[PBE] β-Ge3N4, bismuth on the germanium site (Bi(Ge)), substitution level 1/12: lattice constant a = 8.262 Å, lattice constant c = 3.168 Å, mean distance from the doped site to its 4 nearest neighbours = 2.159 Å, change in volume per atom = 4.235 %
[PBEsol] AlCuNb2 [Pmmm, No. 47], zinc on the copper site (Zn(Cu)), biaxial ε∥ = +1% on (001) ≡ {100}_tet, 12.5% Zn: lattice constant a = 2.851 Å, lattice constant b = 4.031 Å, lattice constant c = 5.449 Å, mean distance from the doped site to its 12 nearest neighbours = 2.819 Å, change in volume per atom = 0.440 %
[r2SCAN+D3(BJ)] NbHfS4 [P-3m1, No. 164]: lattice constant a = 3.502 Å, lattice constant c = 11.72 Å
[PBE] ordered In0.6Ga0.2Al0.2Sb [Cm, No. 8], lead on the indium site (Pb(In)) (site 1 of 3), substitution level 1/9: lattice constant a = 15.24 Å, lattice constant b = 4.599 Å, lattice constant c = 11.24 Å, mean distance from the doped site to its 4 nearest neighbours = 2.978 Å, change in volume per atom = 1.252 %
[LDA] Ge3Si2C [Imm2, No. 44], bismuth on the germanium site (Bi(Ge)) (next to 2 C), x_Bi = 16.7%: lattice constant a = 3.864 Å, lattice constant b = 10.99 Å, lattice constant c = 5.185 Å, mean distance from the doped site to its 2 nearest neighbours = 2.485 Å, change in volume per atom = 7.259 %
[r2SCAN+rVV10] Sc4GeTe7 [P-3m1, No. 164], arsenic on the tellurium site (As(Te)) (site 4 of 4), substitution level 1/21: lattice constant a = 4.132 Å, lattice constant c = 23.52 Å, mean distance from the doped site to its 6 nearest neighbours = 2.845 Å, change in volume per atom = -2.081 %
[PBEsol] ordered Ga0.5Al0.5P [R3m, No. 160], selenium on the phosphorus site (Se(P)) (next to 3 Al and 1 Ga), in-plane biaxial strain of +4.5%, (0001) orientation (pseudocubic {111}), 1-in-14 substitution: lattice constant a = 4.031 Å, lattice constant c = 18.42 Å, mean distance from the doped site to its 4 nearest neighbours = 2.575 Å, change in volume per atom = -0.425 %
[PBEsol] ilmenite NbLiO3: lattice constant a = 5.195 Å, lattice constant c = 14.18 Å, density = 4.445 g/cm³, mean distance to the nearest neighbour = 1.936 Å, shortest distance between two atoms = 1.886 Å; vs expt.: a = 5.212, c = 14.356 Å (diffraction); NbLiO3 (trigonal 3m, R3c): density 4.64 g/cm³ (single crystal)